Computed values

Crystal  Space group  experimental value  Functional  Result
RuAl₆  Cmcm, No. 63  -  DFT (PBE)  formation enthalpy -0.32 eV atom⁻¹
Ag₂Cr₂O₇  P-1, No. 2  volume 13.74 Å³/atom (diffraction)  r2SCAN+U  mean atomic volume 13.9 A^3/atom
MgRh₆Si₄  P-6m2, No. 187  -  DFT (r2SCAN)  formation enthalpy -0.85 eV atom⁻¹
Rb3LaI6  R3  -  DD-RSH-CAM with spin-orbit coupling  calculated energy gap 6.16 eV